DFT results

Ga$_{3}$In$_{2}$P$_{4}$Sb [Cm, no. 8] (uniaxially strained by +2.4% along [010]) was studied in r²SCAN, where its lattice constant a equals 13.37 Å, its lattice constant b equals 4.174 Å, its lattice constant c equals 9.937 Å, its density equals 4.706 g/cm³, its mean distance to the nearest neighbour equals 2.430 Å and its shortest distance from P to its first shell of neighbours equals 2.367 Å.
Within PET-OMAD-S (machine-learned potential), Y$_{5}$Se$_{4}$S [I4/mmm, no. 139] is found to have a lowest optical phonon at the zone centre (negative if imaginary) of 30.45 cm⁻¹.
Within r²SCANh, PuRb$_{2}$O$_{2}$Cl$_{4}$ [C2/m, no. 12] ((001) biaxial strain, ε = +1.6%) is found to have a theoretical band gap of 2.54 eV.
CSe$_{2}$ (carbon diselenide) [Cmce, no. 64] (external pressure of 4.5 GPa) was studied in r²SCAN+rVV10, where its longest distance from C to its first shell of neighbours equals 1.691 Å and its change in volume equals -22.63 %.
In the lab, Sb2S3 (Pnma) at ambient pressure shows a smallest direct gap of 1.72 eV (single crystal, optical absorption). Within HSE, Sb2S3 [R-3c] (at 1 GPa) is found to have a theoretical smallest direct gap of 1.679 eV and a median energy of the optical transitions of 4.567 eV.
Within LDA+U, ZrBi$_{2}$Au$_{2}$O$_{4}$Se$_{2}$ [I4/mmm, no. 139] (remark: doubtful: the gap is so narrow that the bands may be inverted) is found to have an electron effective mass of 0.25 electron masses.
AuMgF$_{5}$ [P-1, no. 2] was studied in r²SCAN, where its elastic Debye temperature equals 286.3 K.
LiFeSn2O6 [R3] (spins parallel) was studied in r²SCAN, where its largest spin moment on one atom equals 4.097 μB.
Within GGA-PBEsol, RhMnAsO [Pmmn, no. 59] (90-degree spiral spin configuration) is found to have a magnetic moment of 0.00 μB per atom.
Cs4BiAsO5 [Cm] was studied in AM05 (remark: doubtful), where its hole mass (harmonic mean over directions) equals 3.835 m_e.
As measured, Mg14Si5O24 (Pbam) has a volume of 9.72 Å³/atom (diffraction). Within HSE, Mg$_{14}$Si$_{5}$O$_{24}$ [Pbam, no. 55] is found to have a volume of 9.7 Å³ per atom.
Within r²SCAN, AgAuPt$_{7}$Pd$_{2}$ [Cm, no. 8] ((010) biaxial strain, ε = +0.5%) is found to have a lattice constant a of 14.47 Å, a lattice constant b of 3.882 Å, a lattice constant c of 6.305 Å, a density of 18.21 g/cm³, a mean distance to the nearest neighbour of 2.756 Å and a shortest distance from Pt to its first shell of neighbours of 2.735 Å.